compound & symmetry & case & observed & functional & result \\
\hline
PtPb intermetallic & P6$_3$/mmc & - & volume 21.49 Å³/atom (diffraction) & PET-MAD-S 1.6 (machine-learned potential) & average volume per atom 22.5 Å3/atom \\
YZrTe2 & R-3m & at 6 GPa & - & TPSS & density of electronic states g(E) within roughly 0.2 eV on either side of the Fermi level 0.627 states/eV per atom; average v$_F$ 5.659 10⁵ m/s \\
tantalum tungsten nitride (TaW$_2$N$_3$) & R32 & (0001) in-plane biaxial strain of +1% & - & r²SCAN & density of electronic states g(E) within roughly 0.2 eV on either side of the Fermi level 0.459 states/eV per atom; E$_{strain}$ 4.407 meV per atom; avg. in-plane stress (+ = tension) 6.676 GPa \\
InGa$_3$TeSe$_3$ & P3m1 & - & - & PBE+D3(BJ) & average volume per atom 26.9 Å3/atom \\
Ga8PAs6Sb & Pmm2 & -1% biaxial strain in the (001) plane & - & GGA-PBEsol & length of lattice vector a 7.977 Å; cell length b 7.980 Å; cell length c 5.721 Å; volumetric mass density 5.290 g/cc; mean nearest-neighbour distance 2.428 Å; min. Ga–1NN distance 2.365 Å \\
TiTaCN & Cm & - & - & GGA-PBEsol & E$_{form}$ -1.22 eV/atom \\
titanium carbide (Ti$_8$C$_5$) & R$\bar{3}$m & - & - & GGA-PBEsol & density of electronic states g(E) within roughly 0.4 eV on either side of the Fermi level 0.507 states/eV per atom \\
ordered Zr$_{0.5}$Ti$_{0.5}$N & C2/m & - & - & GGA-PBE & average volume per atom 11.0 Å3/atom \\
YSn3 & Fm-3m & on the lattice of YCd3 & - & PW91 & theoretical bandgap energy 0.00 eV \\
HfNbNi6 & P-6m2 & - & - & MACE-MPA-0 (machine-learned potential) & E$_{form}$ -0.40 eV/atom \\
MoWRu$_4$Co$_2$ intermetallic & P$\bar{6}$m2 & (0001) in-plane biaxial strain of +2% & - & TPSS & magnetic moment per atom 0.41 μ_B/atom \\
lithium tetrachloroaluminate (LiAlCl$_4$) & P$\bar{4}$m2 & - & - & PBE+D3(BJ) & E$_{form}$ -1.45 eV/atom \\